DFT results

| crystal | symmetry | case | theory | result | measured |
|---|---|---|---|---|---|
| monoclinic Al1 O4 Ta1 | C2/m, no. 12 | - | GGA-PBE | length of lattice vector a 12.28 angstrom; b lattice parameter 3.819 angstrom; c 6.518 angstrom; density 6.199 g/cm³; mean nearest-neighbour distance 1.884 angstrom; conventional-cell β 107.7 degrees | a = 12.135, b = 3.776, c = 6.449 Å (database entry for the structure in Z. Anorg. Allg. Chem. 596, on the paper's own axes); Al1 O4 Ta1 (alumotantite, Pbcn): density = 7.47 g/cm³ |
| monoclinic ordered Ga1.5Al0.5O3 | Cm, no. 8 | under +1.5% shear between [100] and [010] | WC | CBM effective mass 0.26 mₑ | - |